Calculated properties

Calculations on rhombohedral CNTi2 (R-3m, #166) (+2% (0001) biaxial strain) with PBEsol yield a lattice strain Δd/d_0 of the (0001) planes of -1.127 %.

Calculations on triclinic Na4SnO4 (sodium orthostannate) (P-1, #2) (uniaxially strained by +2% along [001], zero transverse strain) with PBE yield a strain energy of 1.252 meV/atom and a tension-positive uniaxial stress of 1.446 GPa.

Calculations on A15 AuNb3 with PBEsol yield an atomic volume of 17.3 Å^3/atom. Experimentally, it has a volume of 17.66 Å³/atom (diffraction).

With PET-OMat-S (machine-learned potential), we obtain for tetragonal MnRbSb (P4/nmm, #129) a shear modulus (VRH average) of 10.97 GPa, a VRH-averaged elastic modulus E of 26.99 GPa, a ν (Hill average) of 0.230, a longitudinal wave velocity of the polycrystalline aggregate of 2.683 km s⁻¹, a transverse wave speed c_T in a polycrystalline solid of 1.589 km s⁻¹ and a Debye temperature from elastic wave velocities of 162.7 K.